Compound  Space group  Case  Method  Remark  Result  experimental value
SnCu  -  film, in (10-10) orientation,, thickness ≈ 7 Å, Ta substituted for the outermost Sn  RPBE  -  N(E) within ~0.2 eV of EF 1.107 states/eV per atom  -
rock-salt InTe  -  -  DFT-PBEsol  -  N(E) within ~0.2 eV of EF 0.498 states/eV per atom; avg. Fermi velocity vF 9.387 10⁵ m/s  -
HfZrCN  P21/m  (010) surface, 6.5 Å film  DFT-PBEsol  -  N(E) within ~0.2 eV of EF 0.482 states/eV per atom  -
(001)-oriented LiGe surface  I41/amd, tetragonal  d_slab = 17.1 Å  DFT-PBEsol  -  N(E) within ~0.2 eV of EF 0.209 states/eV per atom  -
(001)-oriented C54-TiSi2 surface  -  d_slab = 6.4 Å  DFT-r2SCAN  -  N(E) within ~0.2 eV of EF 0.796 states/eV per atom  -
(110)-oriented TiMoRe2 surface  Fm-3m, cubic  d_slab = 11.0 Å  DFT-PBE  -  N(E) within ~0.2 eV of EF 0.893 states/eV per atom  -
(11-20)-oriented 1T-PtTe2 surface  -  d_slab = 6.1 Å  DFT-PBE  doubtful  N(E) within ~0.2 eV of EF 0.463 states/eV per atom  -
(010)-oriented TaMo5 surface  Cmmm, orthorhombic  d_slab = 6.7 Å  DFT-PBE  doubtful  N(E) within ~0.2 eV of EF 1.113 states/eV per atom  -
(100)-oriented Hf3TiNb2N6 surface  C2/m, monoclinic  d_slab = 6.7 Å  DFT-PBE  -  N(E) within ~0.2 eV of EF 0.418 states/eV per atom  -
Ti4S4TeSe3  P3m1, trigonal  two-dimensional structure, 2-layer slab  r2SCAN+D3(BJ)-ATM+SOC  -  N(E) within ~0.2 eV of EF 0.226 states/eV per atom  -
(111)-oriented beta-Co surface  -  d_slab = 18.0 Å  WC  -  N(E) within ~0.2 eV of EF 1.070 states/eV per atom; spin polarisation near the Fermi level -70.84 %; maximum atom-resolved spin moment 1.759 Bohr magnetons  -
(100)-oriented TaNbSe8 surface  P422, tetragonal  d_slab = 17.7 Å  DFT-PBE  -  N(E) within ~0.2 eV of EF 0.281 states/eV per atom  -
TiMoN2  P-6m2, hexagonal  -  DFT-PBE  -  N(E) within ~0.2 eV of EF 0.340 states/eV per atom; avg. Fermi velocity vF 2.038 10⁵ m/s; GH 212.1 GPa; Hill-averaged Young's modulus 517.6 GPa; single-crystal elastic constant C11 577.4 GPa; single-crystal elastic constant C12 188.1 GPa  -
(11-20)-oriented Cs2GeCS surface  P-6m2, hexagonal  d_slab = 7.1 Å  DFT-PBEsol  -  N(E) within ~0.2 eV of EF 0.863 states/eV per atom  -
(110)-oriented WMo3 surface  P4/mmm, tetragonal  d_slab = 6.7 Å  DFT-PBE  -  N(E) within ~0.2 eV of EF 0.881 states/eV per atom  -
Ti2HfCN2  Imm2  (010) surface, 6.5 Å film  DFT-PBE  -  N(E) within ~0.2 eV of EF 0.353 states/eV per atom  -
(001)-oriented CuAl4 surface  I4/m, tetragonal  d_slab = 5.9 Å  DFT-PBE  -  N(E) within ~0.2 eV of EF 0.564 states/eV per atom  -
(0001)-oriented Sn3Bi2 surface  P-3m1, trigonal  d_slab = 21.0 Å  DFT-PBEsol  doubtful: the k-mesh, or the interpolation on it, may be too coarse  N(E) within ~0.2 eV of EF 0.491 states/eV per atom  -
(110)-oriented Si2SnGe surface  P4/mmm, tetragonal  d_slab = 8.2 Å  DFT-PBEsol  doubtful  N(E) within ~0.2 eV of EF 0.525 states/eV per atom  -
ThS  Fm-3m, cubic  -  DFT-r2SCAN  -  N(E) within ~0.2 eV of EF 0.625 states/eV per atom  -
(010)-oriented Ti2SiGe surface  P-6m2, hexagonal  d_slab = 7.0 Å  optB88-vdW  -  N(E) within ~0.2 eV of EF 1.054 states/eV per atom  -
L10 NiFe  -  -  RPBE  -  N(E) within ~0.2 eV of EF 0.586 states/eV per atom; avg. Fermi velocity vF 4.972 10⁵ m/s; spin polarisation near the Fermi level -41.68 %; maximum atom-resolved spin moment 2.565 Bohr magnetons  NiFe (alloy, Fm-3m): ordered moment 2.6 μB (for Fe, neutron diffuse scattering)
IrO2  -  film, in (100) orientation,, approximately 11 Å thick  DFT-PBEsol  -  N(E) within ~0.2 eV of EF 0.792 states/eV per atom  -
ZrTiN2  P4/mmm, tetragonal  -  DFT-PBE  -  N(E) within ~0.2 eV of EF 0.424 states/eV per atom; avg. Fermi velocity vF 7.201 10⁵ m/s  -